Computed values

Within PBEsol, BaSrTi$_{2}$O$_{6}$ (BST50) (Amm2, no. 38) is found to have a volume of 12.3 Å³ per atom.

Within PBE, the gold indium sulfide AuIn$_{5}$S$_{8}$ (F$\bar{4}$3m, no. 216) (remark: doubtful: it includes the strain energy of another functional's geometry) is found to have a formation energy of -0.49 eV per atom.

A 2D form of SnCdSSe was studied in SCAN, where its theoretical band gap equals 0.75 eV.

Within PBEsol, Pt2GeSi (Pm) is found to have a formation energy of -0.62 eV per atom.

A 2D form of WS$_{2}$ (tungsten disulfide) (uniaxially strained by -0.5% along a shortest lattice vector) was studied in PBE, where its energy relative to the unstrained cell equals 0.318 meV/atom and its uniaxial stress, positive in tension equals -0.697 N/m.

Sc2InGaN4 (Pmm2) (+1% biaxial strain in the (001) plane) was studied in PBE, where its volume equals 11.7 Å³ per atom.

cubic strontium titanate (-1% [001] uniaxial strain) was studied in GW (G0W0@PBEsol), where its theoretical band gap equals 3.27 eV. As measured, unstrained SrTiO3 (perovskite, Pm-3m) has a band gap of 3.3 eV.

InAlAsSb (Pmm2, no. 25) (+1.2% [001] uniaxial strain) was studied in MACE-MPA-0+D3(BJ) (machine-learned potential) (remark: without LO-TO splitting), where its highest zone-center phonon frequency equals 316 cm⁻¹.